Calculated properties

Compound  Symmetry  System  Method  Remark  Result  measured
Pd2Si  P63/mmc  at 10 GPa  r²SCAN  -  lattice parameter along the a axis 4.132 Å; lattice parameter c 5.465 Å; mass per unit volume 9.905 g/cm³; mean nearest-neighbour distance 2.501 Å; shortest Pd–neighbor distance in the first coordination shell 2.385 Å; distance from palladium to the furthest atom in its first coordination sphere 2.749 Å  Pd2Si (P-62m) at ambient pressure: density 9.6 g/cm³
tetragonal ordered Hf$_{0.5}$Zr$_{0.5}$GeAs  P4mm  -  r²SCAN  -  lattice parameter along the a axis 3.669 Å; lattice parameter c 8.312 Å; mass per unit volume 8.380 g/cm³; mean nearest-neighbour distance 2.702 Å  -
orthorhombic In$_3$Au$_4$Sb  Cmmm  -  r²SCAN  -  lattice parameter along the a axis 7.722 Å; b-axis length 11.37 Å; lattice parameter c 4.175 Å; mass per unit volume 11.36 g/cm³; mean nearest-neighbour distance 2.840 Å  -
Ca5Au2  C2/c  -3.6% uniaxial strain along [010]  r²SCAN  -  lattice parameter along the a axis 16.97 Å; b-axis length 6.665 Å; lattice parameter c 7.854 Å; mass per unit volume 4.485 g/cm³; mean nearest-neighbour distance 3.019 Å; shortest Au–neighbor distance in the first coordination shell 2.994 Å  Ca5Au2 (C2/c): a = 16.857, b = 6.809, c = 7.746 Å (diffraction, on the paper's own axes)
orthorhombic SrO$_2$ (strontium dioxide)  Pnma  +1.6% (001) biaxial strain  GGA-PBEsol  -  lattice parameter along the a axis 8.312 Å; b-axis length 4.946 Å; lattice parameter c 5.031 Å; mass per unit volume 3.842 g/cm³; mean nearest-neighbour distance 1.820 Å; shortest O–neighbor distance in the first coordination shell 1.487 Å  unstrained SrO2 (tetragonal, I4/mmm): density 4.7 g/cm³
monoclinic CCl$_3$F$_3$Si  C2/m  +2.4% axial strain in the [100] direction  HSE06+D3  -  lattice parameter along the a axis 12.15 Å; b-axis length 9.319 Å; lattice parameter c 6.317 Å; mass per unit volume 1.893 g/cm³; mean nearest-neighbour distance 1.669 Å; shortest Cl–neighbor distance in the first coordination shell 2.008 Å  CCl3F3Si (C2/m): a = 11.644, b = 9.383, c = 6.227 Å (single crystal, single-crystal X-ray diffraction, on the paper's own axes)
tetragonal ordered Mg$_{0.5}$Cd$_{0.5}$TlF$_3$  P4/mmm  pressure: 3 GPa  HSE06  -  lattice parameter along the a axis 4.258 Å; lattice parameter c 8.409 Å; mass per unit volume 7.182 g/cm³; mean nearest-neighbour distance 2.225 Å  -
Ca2NiN2  C2/m  -0.5% uniaxial strain along [010]  r²SCAN  -  lattice parameter along the a axis 10.73 Å; b-axis length 4.891 Å; lattice parameter c 6.816 Å; mass per unit volume 3.691 g/cm³; mean nearest-neighbour distance 2.043 Å; shortest Ni–neighbor distance in the first coordination shell 1.819 Å  -
orthorhombic GeAsSe  Pnna  -  r²SCAN+D3(BJ)  -  lattice parameter along the a axis 5.082 Å; b-axis length 10.18 Å; lattice parameter c 11.89 Å; mass per unit volume 4.891 g/cm³; mean nearest-neighbour distance 2.392 Å; shortest Se–neighbor distance in the first coordination shell 2.356 Å  a = 5.062, b = 10.117, c = 11.687 Å (diffraction, on the paper's own axes), density 5.03 g/cm³ (X-ray density, X-ray diffraction)
HfInSe2  R-3m  -  r²SCAN  -  lattice parameter along the a axis 3.678 Å; lattice parameter c 28.36 Å; mass per unit volume 6.766 g/cm³; mean nearest-neighbour distance 2.775 Å  -
ZrTi2Se6  C2/m  +2% biaxial strain in the (001) plane  r²SCAN+D3(BJ)  -  lattice parameter along the a axis 16.55 Å; b-axis length 3.704 Å; lattice parameter c 7.442 Å; mass per unit volume 5.027 g/cm³; mean nearest-neighbour distance 2.567 Å; shortest Se–neighbor distance in the first coordination shell 2.526 Å  -
cubic BiTe (bismuth monotelluride)  Fm$\bar{3}$m  -  r²SCAN  -  lattice parameter along the a axis 6.468 Å; mass per unit volume 8.261 g/cm³; mean nearest-neighbour distance 3.234 Å; shortest distance between bismuth and a neighbouring atom 3.234 Å  a = 6.47 Å (halite, 298 K); BiTe (tsumoite, P-3m1): density 8.23 g/cm³
rhombohedral Pb$_2$ZnFeO$_6$  R3  +1.5% axial strain in the [0001] direction  r²SCAN  -  lattice parameter along the a axis 5.455 Å; lattice parameter c 14.70 Å; mass per unit volume 8.304 g/cm³; mean nearest-neighbour distance 2.056 Å; shortest O–neighbor distance in the first coordination shell 1.996 Å; distance from oxygen to the furthest atom in its first coordination sphere 2.456 Å  -
rhombohedral In$_3$Te$_4$  R$\bar{3}$m  +0.8% axial strain in the [1$\bar{1}$00] direction  r²SCAN+D3(BJ)  -  lattice parameter along the a axis 4.294 Å; lattice parameter c 41.14 Å; mass per unit volume 6.518 g/cm³; mean nearest-neighbour distance 2.933 Å; shortest Te–neighbor distance in the first coordination shell 2.866 Å; distance from tellurium to the furthest atom in its first coordination sphere 3.235 Å  unstrained In3Te4 (hR7, R-3m): a = 4.27, c = 40.9 Å
monoclinic ordered Al$_{0.5}$In$_{0.5}$B$_4$P$_3$Sb$_2$  Pm  +1% axial strain in the [010] direction  HSE06  -  lattice parameter along the a axis 6.141 Å; b-axis length 3.589 Å; lattice parameter c 14.93 Å; mass per unit volume 4.589 g/cm³; mean nearest-neighbour distance 2.066 Å; shortest Sb–neighbor distance in the first coordination shell 2.199 Å  -
monoclinic ordered Hf$_{0.5}$Zr$_{0.25}$Ti$_{0.25}$Se$_2$  P2  +1.6% (100) biaxial strain  r²SCAN+D3(BJ)  -  lattice parameter along the a axis 6.097 Å; b-axis length 7.541 Å; lattice parameter c 6.523 Å; mass per unit volume 6.244 g/cm³; mean nearest-neighbour distance 2.625 Å; shortest Ti–neighbor distance in the first coordination shell 2.589 Å  -
tetragonal Cu$_5$Co$_3$Ti$_8$  P4mm  -  r²SCAN  -  lattice parameter along the a axis 4.324 Å; lattice parameter c 11.91 Å; mass per unit volume 6.545 g/cm³; mean nearest-neighbour distance 2.560 Å  -
rhombohedral C$_5$N$_4$  R3c  -  HSE06+D3  -  lattice parameter along the a axis 8.986 Å; lattice parameter c 11.59 Å; mass per unit volume 1.427 g/cm³; mean nearest-neighbour distance 1.185 Å; shortest N–neighbor distance in the first coordination shell 1.147 Å; distance from nitrogen to the furthest atom in its first coordination sphere 1.148 Å  a = 9.062, c = 11.625 Å
hexagonal SnTa$_4$C$_2$Se  P$\bar{6}$m2  -1.5% axial strain in the [1$\bar{1}$00] direction  r²SCAN  -  lattice parameter along the a axis 3.305 Å; lattice parameter c 12.75 Å; mass per unit volume 12.92 g/cm³; mean nearest-neighbour distance 2.353 Å; shortest C–neighbor distance in the first coordination shell 2.187 Å; distance from carbon to the furthest atom in its first coordination sphere 2.205 Å  -
HfGeO4  I41/a  -  r²SCAN  -  lattice parameter along the a axis 4.847 Å; lattice parameter c 10.48 Å; mass per unit volume 8.503 g/cm³; mean nearest-neighbour distance 1.833 Å; shortest Ge–neighbor distance in the first coordination shell 1.775 Å; distance from germanium to the furthest atom in its first coordination sphere 1.775 Å  a = 4.85, c = 10.5 Å (scheelite)
Cu3AgCd2Si2Te8  C2  -  HSE06  -  lattice parameter along the a axis 8.778 Å; b-axis length 12.05 Å; lattice parameter c 8.778 Å; mass per unit volume 5.723 g/cm³; mean nearest-neighbour distance 2.600 Å; angle between the a and c axes of the conventional cell 90.03 °  -
orthorhombic Cd$_4$OS$_3$  Pmn2$_1$  -1.5% axial strain in the [100] direction  HSE06  -  lattice parameter along the a axis 7.941 Å; b-axis length 7.030 Å; lattice parameter c 6.553 Å; mass per unit volume 5.101 g/cm³; mean nearest-neighbour distance 2.337 Å; shortest O–neighbor distance in the first coordination shell 2.216 Å  -
orthorhombic ordered Hf$_{2.5}$Zr$_{0.5}$CP  Amm2  +1.5% (100) biaxial strain  r²SCAN  -  lattice parameter along the a axis 8.512 Å; b-axis length 3.470 Å; lattice parameter c 11.05 Å; mass per unit volume 10.89 g/cm³; mean nearest-neighbour distance 2.354 Å; shortest C–neighbor distance in the first coordination shell 2.232 Å  -
cubic Kr (krypton)  Fm$\bar{3}$m  pressure: 4.5 GPa  HSE06+D3  -  lattice parameter along the a axis 5.077 Å; mass per unit volume 4.254 g/cm³; mean nearest-neighbour distance 3.590 Å; shortest Kr–neighbor distance in the first coordination shell 3.590 Å; distance from krypton to the furthest atom in its first coordination sphere 3.590 Å; volume change -40.03 %  Kr (fcc, Fm-3m) at ambient pressure: a = 5.69 Å (at low temperature); Kr (solid, Fm-3m) at ambient pressure: density 2.801 g/cm³ (solid at melting point)
orthorhombic O (oxygen)  Cmcm  initial space group P$\bar{1}$  rVV10  doubtful  lattice parameter along the a axis 7.486 Å; b-axis length 4.063 Å  -
Ti4Co2AgIn4  P2/m  -2.4% biaxial strain in the (001) plane  r²SCAN  -  lattice parameter along the a axis 7.063 Å; b-axis length 3.007 Å; lattice parameter c 8.860 Å; mass per unit volume 7.756 g/cm³; mean nearest-neighbour distance 2.566 Å; shortest Ti–neighbor distance in the first coordination shell 2.410 Å  -
rhombohedral In5GaAlP7  R3m  biaxial ε∥ = +1.2%, (0001) plane  r²SCAN  -  lattice parameter along the a axis 4.134 Å; lattice parameter c 69.75 Å; mass per unit volume 4.283 g/cm³; mean nearest-neighbour distance 2.482 Å; shortest Al–neighbor distance in the first coordination shell 2.356 Å; distance from aluminum to the furthest atom in its first coordination sphere 2.480 Å  -
W6Ni7  R-3m  +1% biaxial strain in the (0001) plane  r²SCAN  -  lattice parameter along the a axis 4.771 Å; lattice parameter c 25.50 Å; mass per unit volume 15.00 g/cm³; mean nearest-neighbour distance 2.475 Å; shortest Ni–neighbor distance in the first coordination shell 2.369 Å; distance from nickel to the furthest atom in its first coordination sphere 2.879 Å  -
N  R-3c  at 2 GPa  HSE06+D3  doubtful: the pseudopotential, basis or grid may have caused an error  lattice parameter along the a axis 8.729 Å; lattice parameter c 12.04 Å; mass per unit volume 1.405 g/cm³; volume change -21.34 %  N2 (cubic, Pa-3) at ambient pressure: density 1.03 g/cm³ (20 K)
tetragonal Zn$_2$PdAgTi$_8$  I4/mmm  +1% axial strain in the [001] direction  r²SCAN  -  lattice parameter along the a axis 4.215 Å; lattice parameter c 22.04 Å; mass per unit volume 6.175 g/cm³; mean nearest-neighbour distance 2.779 Å; shortest Ag–neighbor distance in the first coordination shell 2.834 Å; distance from silver to the furthest atom in its first coordination sphere 2.980 Å  -
CuIF6  R-3  -  r²SCAN  -  lattice parameter along the a axis 5.788 Å; lattice parameter c 14.25 Å; mass per unit volume 3.669 g/cm³; mean nearest-neighbour distance 2.047 Å  -
copper(II) aluminate spinel  -  +0.5% axial strain in the [111] direction  GGA-PBEsol  -  lattice parameter along the a axis 8.089 Å; mass per unit volume 4.556 g/cm³; mean nearest-neighbour distance 1.918 Å; shortest O–neighbor distance in the first coordination shell 1.910 Å; distance from oxygen to the furthest atom in its first coordination sphere 1.953 Å; average lateral strain -0.162 %  unstrained CuAl2O4 (Fd-3m): density 4532 kg/m³ (293 K); unstrained CuAl2O4 (H1_1 (spinel type), Fd-3m): a = 8.09 Å (diffraction)